DFT results

## terbium scandate (Pnma)
DFT-r2SCAN results
remark: 4f levels left out
theoretical smallest direct gap: 5.07 eV
experiment: TbScO3 (Pnma): band gap = 5.61 eV (film, ellipsometry)

## MgUI6 (P-31m)
DFT-HSE06 results
theoretical smallest direct gap: 2.45 eV

## calcium niobium oxynitride (P2₁/c)
DFT-r2SCAN results
theoretical smallest direct gap: 1.00 eV

## RbPtF₆ (P1̄)
DFT-r2SCAN results
theoretical smallest direct gap: 0.09 eV
theoretical band gap with SOC: 0.20 eV

## C15H18O4S (P-1)
r²SCAN+rVV10 results
theoretical smallest direct gap: 4.17 eV

## Pb₂VO₂(SeO₃)₂Cl (P2₁)
DFT-HSE06 results
theoretical smallest direct gap: 2.62 eV
theoretical band gap with SOC: 2.49 eV
theoretical direct band gap with SOC: 2.63 eV
experiment: Pb2VO2(SeO3)2Cl (monoclinic): band gap = 2.41 eV

## Tl₂NiPd₃Se₆ (P3̄m1)
DFT-HSE06 results
theoretical smallest direct gap: 0.55 eV
theoretical band gap with SOC: 0.47 eV
theoretical direct band gap with SOC: 0.49 eV

## NiFe3V2(PO4)6 (P1)
DFT-HSE06 results
theoretical smallest direct gap: 1.86 eV

## Cs₂VI₂Br₄ (I4/mmm)
DFT-HSE06 results
theoretical smallest direct gap: 1.24 eV

## Ba3NiSb2O9 (P-3m1)
DFT-HSE06 results
theoretical smallest direct gap: 2.15 eV
theoretical band gap with SOC: 2.08 eV

## InAlCl₆ (C2)
DFT-HSE06 results
theoretical smallest direct gap: 5.30 eV
theoretical band gap with SOC: 5.20 eV

## Tl₅PS₄F₂ (Amm2)
DFT-HSE06 results
theoretical smallest direct gap: 2.42 eV
theoretical band gap with SOC: 2.10 eV
theoretical direct band gap with SOC: 2.28 eV

## C19H11Cl2N3O2S (P-1)
r²SCAN+rVV10 results
theoretical smallest direct gap: 2.23 eV

## Nb₂Co₂InSb (I4̄2d)
GW (G₀W₀@r²SCAN) results
theoretical smallest direct gap: 0.91 eV
Z(VBM): 0.74
Z factor at the conduction band edge: 0.74
theoretical band gap with SOC: 0.86 eV
theoretical direct band gap with SOC: 0.86 eV

## YCr₄Cm₃O₁₂ (Pm)
DFT-HSE06 results
theoretical smallest direct gap: 4.37 eV
theoretical band gap with SOC: 4.14 eV

## C₂H₅ClCuO₄ (P2₁/c)
r²SCAN+rVV10 results
theoretical smallest direct gap: 1.57 eV

## K₂TeF₆ (P4₂/mnm)
DFT-HSE06 results
theoretical smallest direct gap: 5.51 eV
theoretical band gap with SOC: 5.28 eV
theoretical direct band gap with SOC: 5.28 eV

## Sr₂EuNbO₆ (P2₁/c)
DFT-r2SCAN results
theoretical smallest direct gap: 0.65 eV

## copper germanium sulfide (Imm2)
DFT-HSE06 results
theoretical smallest direct gap: 0.65 eV
theoretical band gap with SOC: 0.65 eV
theoretical direct band gap with SOC: 0.65 eV
experiment: Cu2GeS3 (Cc): band gap = 1.59 eV (exciton photoluminescence)

## K4Cm2(CO3)3F4 (C2)
DFT-HSE06 results
theoretical smallest direct gap: 6.14 eV
theoretical band gap with SOC: 5.55 eV

## Sr2Ni(BO3)2 (C2/m)
r²SCAN+U results
theoretical smallest direct gap: 4.19 eV

## KLuGeS₄ (P2₁)
DFT-HSE06 results
theoretical smallest direct gap: 3.57 eV
theoretical band gap with SOC: 3.51 eV

## CuCoP₂O₇ (P1)
DFT-HSE06 results
theoretical smallest direct gap: 3.16 eV

## Mg₂AuGaSe₄ (I4̄2m)
DFT-HSE06 results
theoretical smallest direct gap: 1.91 eV
theoretical band gap with SOC: 1.83 eV
theoretical direct band gap with SOC: 1.83 eV

## MgCrVS₄ (Imma)
DFT-HSE06 results
theoretical smallest direct gap: 1.74 eV

## C₉H₉N₃O₅ (P1̄)
r²SCAN+rVV10 results
theoretical smallest direct gap: 2.23 eV

## MnO(SO₄) (C2/c)
DFT-HSE06 results
theoretical smallest direct gap: 2.19 eV

## La₂MgMoO₆ (P1̄)
GW (G₀W₀@r²SCAN) results
theoretical smallest direct gap: 1.62 eV
theoretical band gap with SOC: 1.54 eV
Z(VBM): 0.74
Z factor at the conduction band edge: 0.73

## C15H16N2O2 (P-1)
DFT-HSE06 results
theoretical smallest direct gap: 3.97 eV
theoretical band gap with SOC: 3.97 eV

## C₂₄H₁₂F₈I₂N₆O₂ (P1̄)
DFT-HSE06 results
theoretical smallest direct gap: 2.73 eV
theoretical band gap with SOC: 2.70 eV
theoretical direct band gap with SOC: 2.70 eV

## Sr₃S₂I₂ (C2/m)
DFT-HSE06 results
theoretical smallest direct gap: 4.24 eV
theoretical band gap with SOC: 3.84 eV
theoretical direct band gap with SOC: 4.10 eV

## K2TlAsBr6 (R3)
DFT-HSE06 results
theoretical smallest direct gap: 2.21 eV
theoretical band gap with SOC: 1.84 eV
theoretical direct band gap with SOC: 1.84 eV